{"formula": "BaSrTi2O6", "sg": "P4mm", "xc": "DFT-HSE06", "theoretical band gap [eV]": 3.27, "measured": "BaSrTi2O6 (alloy, Pm-3m): band gap 3.46 eV (film, optical absorption edge)"}
{"formula": "ordered SnS0.6Te0.4", "sg": "I4/mmm, tetragonal", "xc": "DFT-r2SCAN", "volume [Å³/atom]": 27.7}
{"formula": "molybdenum cobalt nickel silicide MoCoNiSi6", "sg": "I4mm, tetragonal", "xc": "SevenNet-l3i5 (machine-learned potential)", "bulk modulus [GPa]": 171}
{"formula": "indium lead telluride InPbTe", "sg": "R-3m, rhombohedral", "xc": "rev-vdW-DF2", "volume [Å³/atom]": 38.3}
{"formula": "manganese ruthenium platinum nitride Mn6RuPtN2", "sg": "P4/mmm, tetragonal", "case": "+0.75% biaxial strain in the (001) plane", "xc": "DFT-PBEsol", "remark": "doubtful", "theoretical band gap [eV]": 0.00}
{"formula": "cesium bromide CsBr", "sg": "Pm-3m, cubic", "case": "on the lattice of TlBr", "xc": "GW (G0W0@PBE)", "theoretical smallest direct gap [eV]": 6.736, "measured": "unstrained CsBr (CsCl type, Pm-3m): band gap 7.3 eV (mostly low-temperature values)"}
{"formula": "strontium titanium zirconium oxide SrTi2ZrO6", "sg": "P4/mmm, tetragonal", "xc": "TPSS", "remark": "doubtful: it includes the strain energy of another functional's geometry", "energy of formation [eV/atom]": -2.86}
{"formula": "ordered In1.5Al0.5NSb", "sg": "Pmm2, orthorhombic", "xc": "DFT-PBEsol", "lattice constant a [Å]": 3.298, "lattice constant b [Å]": 4.289, "lattice constant c [Å]": 12.40, "density [g/cm³]": 6.088, "mean distance to the nearest neighbour [Å]": 2.268, "shortest distance from Sb to its first shell of neighbours [Å]": 2.701}
{"formula": "BaSrZrNbO6", "sg": "F-43m, cubic", "xc": "DFT-PBEsol", "volume [Å³/atom]": 13.8}
{"formula": "ordered InSbSe0.5Te2.5", "sg": "Pm, monoclinic", "case": "on the lattice of As2Sb2SeTe5", "xc": "DFT (LDA)", "remark": "doubtful", "density of states within about 0.2 eV of the Fermi level [states/eV per atom]": 0.212}
{"formula": "NaLaPb2O6", "sg": "P4/mmm", "xc": "WC", "remark": "doubtful", "density of states within about 0.2 eV of the Fermi level [states/eV per atom]": 0.054}
{"formula": "tungsten rhenium tin selenide WReSnSe6", "sg": "Cm, monoclinic", "case": "+1% biaxial strain in the (001) plane", "xc": "PBE+D3(BJ)", "energy relative to the unstrained cell [meV/atom]": 1.418, "mean in-plane stress, positive in tension [GPa]": 1.097}
{"formula": "ordered Ta0.75Nb0.25P", "sg": "P3m1, trigonal", "xc": "DFT-PBE", "remark": "doubtful", "density of states within about 0.2 eV of the Fermi level [states/eV per atom]": 0.423}
{"formula": "barium lanthanum niobium sulfide Ba2LaNbS6", "sg": "C2/m, monoclinic", "xc": "DFT-PBE", "lattice constant a [Å]": 12.43, "lattice constant b [Å]": 7.223, "lattice constant c [Å]": 7.418, "density [g/cm³]": 4.229, "mean distance to the nearest neighbour [Å]": 2.644, "β of the conventional cell [°]": 124.5}
{"formula": "ordered W0.75Mo0.25Se1.5Te0.5", "sg": "Pmm2, orthorhombic", "xc": "DFT (LDA)", "remark": "doubtful: the k-points may have missed a band edge, or a crossing of bands", "mean electron mass [m_e]": 0.62}
{"formula": "Cd2AsCl", "sg": "P-6m2, hexagonal", "xc": "DFT-PBEsol", "density of states within about 0.2 eV of the Fermi level [states/eV per atom]": 0.306, "mean Fermi velocity [10⁵ m/s]": 4.180}
{"formula": "zinc-blende AlAs", "sg": "F-43m", "xc": "DFT-PBE", "theoretical band gap [eV]": 1.47, "measured": "band gap 2.16 eV"}
{"formula": "Ga5P2Bi3", "sg": "Imm2", "xc": "DFT-r2SCAN", "density of states within about 0.2 eV of the Fermi level [states/eV per atom]": 0.057}
{"formula": "Mg6Zn2PN", "sg": "P4/mmm, tetragonal", "xc": "DFT-PBE", "bulk modulus [GPa]": 51}
{"formula": "Pt-Zn-Sn compound PtZnSn2", "sg": "P-3m1, trigonal", "xc": "DFT (LDA)", "volume [Å³/atom]": 20.2}
{"formula": "galena (PbS)", "sg": "Fm-3m", "case": "+1.2% uniaxial strain along [001]", "xc": "DFT-r2SCAN", "remark": "without LO-TO splitting", "top optical phonon [cm-1]": 65, "measured": "unstrained PbS (Fm-3m): highest zone-centre phonon 65 cm⁻¹ (at 300 K)"}
{"formula": "cubic BaZrO3", "sg": "Pm-3m, cubic", "case": "+0.75% biaxial strain in the (001) plane", "xc": "GW (G0W0@PBEsol)", "theoretical band gap [eV]": 4.75, "measured": "unstrained BaZrO3 (cubic perovskite, Pm-3m): band gap 5.3 eV"}
{"formula": "tetragonal BaTiO3", "sg": "P4mm, tetragonal", "xc": "GW (G0W0@LDA)", "theoretical smallest direct gap [eV]": 3.789, "measured": "smallest direct gap 3.05 eV (298 K, optical absorption)"}
{"formula": "vanadium silicide VSi2", "sg": "I4/mmm, tetragonal", "xc": "vdW-DF-cx", "energy of formation [eV/atom]": -0.47, "measured": "VSi2 (P6222): formation enthalpy -122 kJ/mol (298 K, Knudsen effusion mass spectrometry)"}